Simulation summary

With SevenNet-0 (machine-learned potential), we obtain for CuSbC$_{2}$O$_{6}$ [No. 148] a volume of 11.2 Å³ per atom.

Calculations on cubic tricesium antimonide with PET-OMAD-S (machine-learned potential) yield a volume of 45.8 Å³ per atom.

Calculations on HgBe$_{3}$S$_{3}$Se [No. 156] with DFT (r2SCAN) yield a volume of 17.6 Å³ per atom.

With AM05, we obtain for ordered Ge$_{0.75}$Si$_{0.25}$ [No. 156] (+2.4% isotropic strain within the (0001) plane) a volume of 23.2 Å³ per atom.

With DFT-PBEsol, we obtain for ZnHfP$_{2}$ [No. 160] (under 2 GPa) a volume of 21.4 Å³ per atom.

Calculations on Pb$_{2}$NbZrO$_{6}$ [No. 225] with MACE-MPA-0 (machine-learned potential) yield a volume of 14.3 Å³ per atom.

Calculations on In$_{6}$GaAs$_{7}$ [No. 160] (+1% isotropic strain within the (0001) plane) with PET-MAD-S 1.6 (machine-learned potential) yield a volume of 28.0 Å³ per atom.

Calculations on Si$_{2}$CN$_{4}$ [No. 41] (-1.2% isotropic strain within the (001) plane) with GFN1-xTB (tight binding) yield a volume of 14.1 Å³ per atom.

With PET-OMat-S (machine-learned potential), we obtain for La$_{4}$PdNiO$_{8}$ [No. 12] (under 3 GPa) (remark: not the ground state) a volume of 14.5 Å³ per atom.

With PW91, we obtain for rock-salt lithium bromide [No. 225] (under 6 GPa) a volume of 17.8 Å³ per atom. In experiments on LiBr (Fm-3m) at ambient pressure, the volume is 20.81 Å³/atom (diffraction).

With DFT (r2SCAN), we obtain for tetragonal potassium hexabromostannate(IV) [No. 128] a volume of 33.3 Å³ per atom.

Calculations on BaAlGe [No. 187] with DFT (LDA) yield a volume of 26.7 Å³ per atom.

With PBE+D3(BJ), we obtain for Bi$_{3}$TeSe$_{2}$ [No. 164] (+1.5% isotropic strain within the (0001) plane) a volume of 30.8 Å³ per atom.

With WC, we obtain for tricesium bismuthide [No. 194] a volume of 49.4 Å³ per atom.

With PW91, we obtain for AuYTe2 [R3m] a volume of 36.4 Å³ per atom.

Calculations on pyrite-type magnesium ditelluride (+0.75% isotropic strain within the (111) plane) with DFT (LDA) yield a volume of 28.2 Å³ per atom. As measured, unstrained MgTe2 (Pa-3) has a volume of 28.89 Å³/atom (diffraction).

Calculations on ordered Ga$_{0.5}$Al$_{0.5}$As$_{0.5}$Sb$_{0.5}$ [No. 25] with SevenNet-0+D3(BJ) (machine-learned potential) yield a volume of 25.7 Å³ per atom.

Calculations on hexagonal close-packed rhenium ([1$\bar{1}$00] axis strained uniaxially by +1.6%) with DFT-PBEsol yield a volume of 14.7 Å³ per atom. When unstrained Re (P63/mmc) is measured, the volume is 14.71 Å³/atom (diffraction).

Calculations on MgZnHf2O6 [Pmc21] with DFT-PBE yield a volume of 11.5 Å³ per atom.

With MACE-MPA-0 (machine-learned potential), we obtain for Pb$_{2}$SbVO$_{6}$ [No. 38] ([010] axis strained uniaxially by +1%) a volume of 13.6 Å³ per atom.

With DFT-PBEsol, we obtain for In$_{2}$AlNSb$_{2}$ [No. 119] (-1% isotropic strain within the (001) plane) a volume of 25.3 Å³ per atom.

With DFT-PBE, we obtain for InGaAsBi [No. 25] (-2.4% isotropic strain within the (100) plane) a volume of 30.6 Å³ per atom.

With DFT (r2SCAN), we obtain for YNbCoAu [No. 38] (under 12 GPa) a volume of 17.3 Å³ per atom.

Calculations on CaF2-type AuIn$_{2}$ with DFT-PBE yield a volume of 25.0 Å³ per atom. When it is measured, the volume is 22.91 Å³/atom (diffraction).